DFT results

Within PET-MAD-S 1.6 (machine-learned potential), BHfN2Cl (I-4m2, #119) (remark: without LO-TO splitting) is found to have a highest zone-center phonon of 1707 cm-1.
WZ AlAs was studied in DFT (PBE) (remark: without LO-TO splitting), where its highest zone-center phonon equals 349 cm-1. As measured, AlAs (zinc blende, F-43m) has a highest zone-centre phonon of 363 cm⁻¹ (Raman).
Zr2Ta3N5 (R-3m) was studied in MACE-MPA-0 (machine-learned potential) (remark: without LO-TO splitting), where its highest zone-center phonon equals 492 cm-1.
Within DFT (PBEsol), AlGa2As3 (P3m1, #156) (using the Ga2AlP3 cell parameters) (remark: without LO-TO splitting) is found to have a highest zone-center phonon of 417 cm-1.
Within DFT (PBEsol), ordered YAl0.5In0.5N2 (R3m, #160) (remark: without LO-TO splitting) is found to have a highest zone-center phonon of 617 cm-1.
NbAlC2 (P6_3mc, #186) (using the GaNbC2 cell parameters) was studied in MACE-MPA-0+D3(BJ) (machine-learned potential) (remark: without LO-TO splitting), where its highest zone-center phonon equals 538 cm-1.
La2O3 (P6/mmm, #191) was studied in DFT (PBE) (remark: without LO-TO splitting), where its highest zone-center phonon equals 554 cm-1. Experimentally, La2O3 (P-3m1) has a highest zone-centre phonon of 408 cm⁻¹ (single crystal, Raman spectroscopy).
Within PET-OMAD-S (machine-learned potential), ordered Sn0.2Si0.8C (P3m1, #156) (+1.6% (0001) biaxial strain, out-of-plane dimension fixed) (remark: without LO-TO splitting) is found to have a highest zone-center phonon of 875 cm-1.
Co3IrGeSi3 (R3, #146) (at 6 GPa) was studied in SevenNet-l3i5 (machine-learned potential) (remark: without LO-TO splitting), where its highest zone-center phonon equals 411 cm-1.
Ca2TiSnO6 (P4/mmm) was studied in rigid-ion Morse (force field) (remark: without LO-TO splitting), where its highest zone-center phonon equals 836 cm-1.
Within r2SCAN+D3(BJ), Cs2SiF6 (Fm-3m, #225) (+2% axial strain in the [111] direction) (remark: without LO-TO splitting) is found to have a highest zone-center phonon of 721 cm-1. In the lab, unstrained Cs2SiF6 (Fm-3m) shows a highest zone-centre phonon of 723 cm⁻¹ (powder, infrared absorption in Nujol mull).
Within DFT (PBEsol), L10 FeNi (at 15 GPa) (remark: without LO-TO splitting) is found to have a highest zone-center phonon of 336 cm-1.